La3AgSiS7 (P63): theory against experiment

Volume. Calculations give 22.98 Å³/atom with SCAN, 23.17 Å³/atom with PBE, 23.11 Å³/atom with r2SCAN, 23.24 Å³/atom with MACE-MPA-0 (machine-learned potential), 22.78 Å³/atom with r2SCAN+rVV10, 22.09 Å³/atom with PBEsol, 22.5 Å³/atom with PET-MAD-S 1.6+D3(BJ) (machine-learned potential), 23.19 Å³/atom with PET-OMat-S (machine-learned potential), 23.17 Å³/atom with SevenNet-l3i5 (machine-learned potential) and 22.95 Å³/atom with HSE06. Measurements give 22.67 Å³/atom (293 K, diffraction).

Lattice constant c. Calculations give 5.816 Å with r2SCAN and 5.835 Å with PBE. Experiment gives 5.785 Å (293 K, diffraction).

Lattice constant a. Calculations give 10.49 Å with r2SCAN and 10.49 Å with PBE. Experiment gives 10.39 Å (hexagonal) and 10.421 Å (293 K, diffraction).